HSE06 run on Bi3Se4 (space group R-3m, No. 166) (remark: doubtful: it includes the strain energy of another functional's geometry) finished: heat of formation = -0.28 eV atom⁻¹; vs experimental value: formation enthalpy = -204.5 kJ/mol (powder, 298 K, EMF of concentration cells)
r2SCAN run on AlMoW6 (space group R-3m, No. 166) finished: density of states within about 0.2 eV of the Fermi energy = 0.485 states/eV per atom, G_VRH = 122.8 GPa, Young's modulus E in the Hill approximation = 321.8 GPa, second-order elastic constant C11 = 460.6 GPa, second-order elastic constant C12 = 210.8 GPa, second-order elastic constant C13 = 180.7 GPa
SCAN0 run on CsNiO2 (space group Cmcm, No. 63), ferromagnetic order finished: magnetic moment per atom = 0.25 μ_B/atom
PBEsol run on AlGaPSb (space group P3m1, No. 156) finished: incompressibility = 62 GPa
HSE06 run on CdLa2O6Pt (space group R-3, No. 148), -1.2% strain applied along the [1-100] axis finished: calculated Eg (direct) = 3.453 eV, strain energy Es = 0.867 meV atom⁻¹, longitudinal stress in uniaxial tension (+) or compression (−) = -1.583 GPa
r2SCAN run on Si5S6 (space group C2/m), -1.6% uniaxial strain along [100] finished: density of states within about 0.4 eV of the Fermi energy = 0.274 states/eV per atom, strain energy Es = 0.923 meV atom⁻¹, longitudinal stress in uniaxial tension (+) or compression (−) = -1.019 GPa
r2SCAN run on CdHg2MgS4 (space group P4mm, No. 99) finished: calculated energy band gap = 0.00 eV
HSE06+D3(BJ) run on C4H12F2CuN20 (space group P4nc, No. 104) finished: V/N = 9.1 Å³/atom
PBEsol run on Ga2La2N7Sc3 (space group I4mm, No. 107) finished: V/N = 13.0 Å³/atom
rev-vdW-DF2 run on Hf2Te6Ti (space group C2/m, No. 12), ε_biax = +2% in the (100) plane finished: density of states within about 0.2 eV of the Fermi energy = 0.354 states/eV per atom, strain energy Es = 2.726 meV atom⁻¹, average in-plane stress (σxx + σyy)/2 (tensile > 0) = 0.684 GPa
HSE06 run on Cu4PtSr (space group P-6m2, No. 187) (remark: doubtful: it includes the strain energy of another functional's geometry) finished: heat of formation = -0.26 eV atom⁻¹
HSE06 run on Mn4Ni5 (space group I4/mmm, No. 139) (remark: not the ground state) finished: magnetic moment per atom = 2.06 μ_B/atom
MACE-MPA-0 (machine-learned potential) run on Al3In3P5Sb (space group P3m1, No. 156), ε_biax = +1.5% in the (10-10) plane finished: strain energy Es = 4.133 meV atom⁻¹, average in-plane stress (σxx + σyy)/2 (tensile > 0) = 1.764 GPa
r²SCAN+D3(BJ) run on Hf2Pt2S3Se5 (space group P3m1), at 2 GPa finished: V/N = 21.3 Å³/atom
PET-MAD-S 1.6 (machine-learned potential) run on HfN5Ti4 (space group I4/mmm, No. 139) (remark: without LO-TO splitting) finished: highest optical phonon frequency at Γ = 588 cm⁻¹
MVS run on Al4GaN4As (space group I-4m2), -1.5% uniaxial strain along [001] (remark: doubtful) finished: optical reflectance for 589 nm light = 8.071 %, index of refraction at 589 nm = 1.757, extinction coefficient k at 589 nm = 0.210